{"compound": "ordered BeTe0.75Se0.25", "space_group": "I-42m, #121", "method": "r2SCAN+rVV10", "calculated energy band gap [eV]": 2.36}
{"compound": "Sr2Ge3O8", "space_group": "P2_1/c, #14", "method": "r2SCAN0", "calculated energy band gap [eV]": 6.11}
{"compound": "InSiS3", "space_group": "R-3, #148", "method": "r2SCAN+rVV10", "calculated energy band gap [eV]": 1.72}
{"compound": "monoclinic AgO", "method": "HSE06", "calculated energy band gap [eV]": 0.87, "experiment": "band gap 1.1 eV (upper end of a quoted experimental range)"}
{"compound": "Tl2PbO4", "space_group": "Fd-3m, #227", "method": "HSE06", "calculated energy band gap [eV]": 2.11}
{"compound": "CaAs2O6", "space_group": "P-31m", "method": "PBE0", "calculated energy band gap [eV]": 6.60}
{"compound": "wadeite-type Rb2TiSi3O9", "method": "HSE06", "calculated energy band gap [eV]": 5.10}
{"compound": "Ba2Ag2Te3", "space_group": "C2/m, #12", "method": "r2SCAN+rVV10", "calculated energy band gap [eV]": 1.53}
{"compound": "Na5Tm4Si4O16F", "space_group": "I-4, #82", "method": "r2SCAN+rVV10", "remark": "4f levels left out", "calculated energy band gap [eV]": 5.76}
{"compound": "trirutile ZnTa2O6", "method": "HSE06", "calculated energy band gap [eV]": 4.54, "experiment": "ZnTa2O6 (Pbcn): band gap 4.36 eV"}
{"compound": "CaYMg", "space_group": "P4/nmm, #129", "method": "r²SCAN", "calculated energy band gap [eV]": 0.00}
{"compound": "SrAu2SiSe4", "space_group": "I222, #23", "method": "HSE06", "calculated energy band gap [eV]": 1.34}
{"compound": "ZrPd6Cu", "space_group": "P4/mmm, #123", "method": "r²SCAN", "calculated energy band gap [eV]": 0.00}
{"compound": "BaAg2SiTe4", "space_group": "I222, #23", "method": "HSE06", "calculated energy band gap [eV]": 0.18}
{"compound": "Zn2SnSe4", "space_group": "I-4, #82", "method": "DD-RSH-CAM with spin-orbit coupling", "calculated energy band gap [eV]": 2.01}
{"compound": "Ba2Pd2Sn", "space_group": "Fdd2, #43", "method": "r²SCAN", "calculated energy band gap [eV]": 0.00}
{"compound": "Sc2GeO5", "space_group": "C2/c, #15", "method": "DD-r2SCANH with spin-orbit coupling", "calculated energy band gap [eV]": 7.32}
{"compound": "ordered HgTe0.8S0.2", "space_group": "R3m, #160", "method": "HSE06+D3", "calculated energy band gap [eV]": 0.00}
{"compound": "Ag2CrF8", "space_group": "P-1, #2", "method": "HSE06", "calculated energy band gap [eV]": 1.94}
{"compound": "inverse spinel MgIn2S4", "space_group": "Imma, #74", "method": "HSE06", "calculated energy band gap [eV]": 1.98}
{"compound": "Bi2MoO6", "space_group": "Aea2, #41", "method": "HSE06", "calculated energy band gap [eV]": 3.52, "experiment": "Bi2MoO6 (Pca21): optical gap 2.72 eV (direct transition assumed, diffuse reflectance Tauc plot)"}
{"compound": "pyroxene-type BiGaO3", "method": "an optimally tuned hybrid with spin-orbit coupling", "calculated energy band gap [eV]": 3.36}
{"compound": "Zn3BeTe4", "space_group": "I-42m, #121", "method": "r²SCAN", "calculated energy band gap [eV]": 2.28}
{"compound": "BaSe3", "space_group": "P-42_1m, #113", "method": "DD-RSH-CAM with spin-orbit coupling", "calculated energy band gap [eV]": 2.08, "experiment": "band gap 1.6 eV (powder, optical absorption edge)"}
{"compound": "Sc2NiGe", "space_group": "P2_1/m, #11", "method": "PBEsol", "calculated energy band gap [eV]": 0.00}
{"compound": "Sr2Bi2S5", "space_group": "P-3m1, #164", "method": "HSE06", "calculated energy band gap [eV]": 1.67}
{"compound": "Ba2CaAs2", "space_group": "Ibam, #72", "method": "HSE06", "calculated energy band gap [eV]": 1.14}
{"compound": "hexagonal SrAl2O4", "space_group": "P6_3, #173", "method": "HSE06", "calculated energy band gap [eV]": 5.83, "experiment": "SrAl2O4 (P21): band gap 6.5 eV"}
{"compound": "low-temperature monoclinic BiPO4", "method": "HSE06", "calculated energy band gap [eV]": 5.35, "experiment": "band gap 3.87 eV (powder, diffuse reflectance)"}
{"compound": "SrB2O4", "space_group": "Pbcn", "method": "HSE06", "calculated energy band gap [eV]": 6.84}
{"compound": "Pt2Bi3Sb", "space_group": "P2_1, #4", "method": "vdW-DF-cx", "calculated energy band gap [eV]": 0.00}
{"compound": "Na2C2O4", "space_group": "P2_1/c, #14", "method": "DD-RSH-CAM", "calculated energy band gap [eV]": 8.41}